compound; symmetry; system; theory; remark; result; expt.
In2GaBi3; No. 119; -; DFT-r2SCAN; -; volume 36.4 Å³ per atom; -
MgYGaO4; Imma; -; DFT-r2SCAN; -; electron effective mass 0.35 electron masses; -
InGa4Sb2As3; No. 160; -; DFT-PBEsol; without LO-TO splitting; highest zone-center phonon 250 cm⁻¹; -
Co2AlSi; No. 225; +0.8% (110) biaxial strain; DFT (LDA); -; "density of states within about 0.2 eV of the Fermi level 0.593 states/eV per atom; mean Fermi velocity 3.438 10⁵ m/s; spin polarisation near the Fermi level 2.11 %; largest spin moment on one atom 0.463 μB; energy relative to the unstrained cell 1.707 meV/atom; mean in-plane stress, positive in tension 3.265 GPa"; -
Cs2RbTlPd2S4; No. 8; +2.25% shear deformation between [001] and [010]; DFT-PBEsol; doubtful; static dielectric constant 15.1; -
bismuth orthophosphate; No. 63; under 4 GPa pressure; DFT-r2SCAN; -; volume 12.9 Å³ per atom; BiPO4 (P21/m) at ambient pressure: volume 13.44 Å³/atom (diffraction)
L12 TiPd3; -; +2% (001) biaxial strain; SevenNet-l3i5 (machine-learned potential); -; volume 15.4 Å³ per atom; unstrained TiPd3 (Pm-3m): volume 13.94 Å³/atom (diffraction)
1T-SiTe2; P-3m1; +1% uniaxial strain along [11-20]; r2SCAN+D3(BJ); -; mean transverse strain -0.390 %; -